PET-OMat-S (machine-learned potential) predicts that the (11-20) surface of Pb4SnTe5 (space group R-3m) (9.1 Å film) has a surface energy of 0.18 J/m².

GGA-PBE predicts that the (110) face of alpha-Fe (7.9 Å thick film) has a net spin moment of 2.29 μ_B/atom.

r²SCAN predicts that trigonal Sn₃CGe₂ (space group P3m1, #156) has a DOS within ~0.4 eV of E_F of 0.138 states/eV per atom.

MS2 predicts that a (110) film of InN (about 11 Å thick, with Ga for the outermost In) has a valence band maximum below the vacuum level of 5.66 eV.

PET-MAD-S 1.6 (machine-learned potential) gives Na2Au (space group I4/mcm) a ΔE_f of -0.27 eV atom⁻¹.

PBE+D3(BJ) predicts that trigonal AlGaTeSe (space group P3m1, #156) has a m_e* of 0.13 m₀.

HSE06@PBE predicts that an ultrathin sheet of orthorhombic PbBr₂ (space group Cmce, #64) (3-layer-thick film) has a computed E_g of 3.42 eV. Experimentally, bulk PbBr2 (Pnma) has an optical gap of 3.93 eV (8 K, two-photon excitation spectroscopy).

revTPSS predicts that Pb_Ga (site 1 of 2) in trigonal Ga₂AlAs₃ (space group P3m1, #156) (site fraction 1/8) (remark: doubtful: it includes the strain energy of another functional's geometry) has an energy of substitution of 1.89 eV.